First-principles data

Task: estimate the PBEsol result for HfTi3Si2C6 (#156) (+1.6% uniaxial strain along [11-20]).
Answer: cell length a 3.276 Å, c-axis length 16.05 Å, D_calc 4.960 g/cm3, nearest-neighbor distance averaged over all atoms 1.968 Å, d_min(Si–first shell) 1.858 Å and distance from Si to its farthest first-shell neighbor 1.983 Å

Q: What does r2SCAN+D3(BJ) give for AlB3N4 (Imm2)?
A: The cell volume per atom is 10 Å³ per atom.

Task: estimate the PET-OMAD-S (machine-learned potential) result for Pb2CdSn3S6 (#12).
Answer: cell volume per atom 24 Å³ per atom

Q: What does HISS give for NbMnAl (#194) (spins alternating (0001) planes)?
A: The total magnetic moment per atom is 0.3 μB per atom.

Task: estimate the SevenNet-0 (machine-learned potential) result for CdHg3Zn4Te8 (#156).
Answer: G_VRH 10.16 GPa, E_VRH 27.84 GPa, C11 46.49 GPa, C12 29.41 GPa, C13 27.22 GPa and C33 63.08 GPa

Task: estimate the HSE03 result for Rh5Fe (#123).
Answer: total magnetic moment per atom 0.0 μB per atom

Task: estimate the HSE06 result for Zr6NiBi2 (P-62m).
Answer: E_form -0.5 eV per atom

Task: estimate the r2SCAN result for CuAl2PS2 (#119).
Answer: electron effective mass m* 0.42 m_0

Task: estimate the PBE0 result for Cs3Na3Bi2 (#156).
Answer: calculated minimum direct energy gap 0.784 eV

Task: estimate the r2SCAN result for YNi4InAl2 (#166).
Answer: C33 90.56 GPa, C44 34.07 GPa, ν (Hill average) 0.290, longitudinal sound velocity v_l (polycrystalline) 4.700 km s⁻¹, shear sound speed (polycrystalline) 2.558 km s⁻¹ and Debye temperature from elastic constants 340.0 K

Q: What does PBEsol give for CoAg2CuSn2 (#71) (remark: not the ground state)?
A: The E_form is 0.1 eV per atom.

In the lab, GeS0.25Se0.75 (alloy, Pnma) shows a band gap of 1.27 eV (nanostructure, diffuse reflectance).
Q: What does GW (G₀W₀@PBE) give for Ge4SSe3 (#6) (+2% uniaxial strain along [010])?
A: The calculated VBM–CBM gap is 1.4 eV.